## WLi2Cl6 (No. 12)
r²SCAN+rVV10 results
ΔHf: -1.43 eV per atom

## Bi2Ge2Se5 (P-3m1)
r²SCAN+rVV10 results
net magnetization: 0.00 μ_B/atom

## Pb2TlSm (No. 123)
the Hubbard-I limit (on PBEsol, with multiplets scaled to measurement) results
position of the empty 4f level relative to EF: 0.35 eV
Hubbard-I lanthanide valency: 3

## InRbP2O7 (No. 14)
DFT (r2SCAN) results
volume per atom: 14.8 A^3/atom
expt.: volume 14.66 Å³/atom (293 K, diffraction)

## CeTh2O6 (P-3m1)
DFT (r2SCAN) results
ρ_calc: 9.07 g cm⁻³
energy relative to competing phases: 7 meV/atom
E_coh per atom: 7.68 eV per atom

## BiLuBa2O6 (No. 148)
DFT (r2SCAN) results
decomposition energy per O2 released: 4.02 eV per molecule
first-step weight loss due to O2 release: 2.1 %

## VHgO3 (No. 2)
r²SCAN+rVV10 results
volume per atom: 13.7 A^3/atom

## Cs5TlTe2S (Amm2)
optB86b-vdW results
net magnetization: 0.00 μ_B/atom

## Cr5B3 (I4/mcm)
DFT-PBE results
ρ_calc: 6.61 g cm⁻³
energy relative to competing phases: -6 meV/atom
E_coh per atom: 5.34 eV per atom
DOS at the Fermi level: 0.78 per eV per atom

## CoCuLaSrO5 (No. 25)
DFT (r2SCAN) results
ΔHf: -2.25 eV per atom

## FeF4 (No. 14)
DFT (r2SCAN) results
ρ_calc: 3.51 g cm⁻³
energy relative to competing phases: -60 meV/atom
E_coh per atom: 3.83 eV per atom

## double perovskite ReBa2LiO6 (No. 225), spin-unpolarized
DFT (r2SCAN) results
volume per atom: 13.4 A^3/atom

## WZrB2 (No. 38)
DFT-PBE results
volume per atom: 11.8 A^3/atom

## SrCaMn2P4 (Amm2)
DFT (r2SCAN) results
maximum local magnetic moment: 3.64 Bohr magnetons
magnetisation μ0M: 0.00 T
energy of the lowest non-ferromagnetic order relative to the ferromagnetic state: -514 meV per magnetic atom

## LiBH4 (No. 216)
DFT-PBE results
theoretical min. direct gap: 6.50 eV

## PaCu3S4 (No. 215)
DFT (r2SCAN) results
ρ_calc: 4.87 g cm⁻³
energy relative to competing phases: 388 meV/atom
E_coh per atom: 4.28 eV per atom

## AlLiO2 (No. 12)
DFT (r2SCAN) results
ΔHf: -2.95 eV per atom
expt.: AlLiO2 (P41212): formation enthalpy -1188 kJ/mol (298.15 K, isoperibol solution calorimetry)

## Na6MnO4 (P63mc)
DFT (r2SCAN) results
ΔHf: -1.48 eV per atom

## ZrPtAs (P-62m), no spin
r²SCAN+rVV10 results
volume per atom: 17.3 A^3/atom

## PdI2Br (No. 5)
DFT (r2SCAN) results
volume per atom: 32.4 A^3/atom

## Rh2Sb (No. 62)
DFT (r2SCAN) results
ρ_calc: 11.28 g cm⁻³
E_coh per atom: 4.85 eV per atom
DOS at the Fermi level: 0.62 per eV per atom

## CrI2 (P63/mcm)
r²SCAN+rVV10 results
ρ_calc: 5.39 g cm⁻³
energy relative to competing phases: 209 meV/atom
E_coh per atom: 2.60 eV per atom
DOS at the Fermi level: 0.55 per eV per atom
expt.: CrI2 (monoclinic, C2/m): density 5.196 g/cm³; CrI2 (phase not stated): cohesive energy 2.65 eV per atom (heats of formation)

## BiInCsSb (No. 7), temperature: 300, doping: 20
r²SCAN's bands with HSE06's correction to the gap (without spin-orbit coupling) results
theoretical signed gap of the bands employed (below zero for overlapping bands): 0.99 eV

## Fe2CsF7 (No. 38)
r²SCAN+U results
volume per atom: 15.5 A^3/atom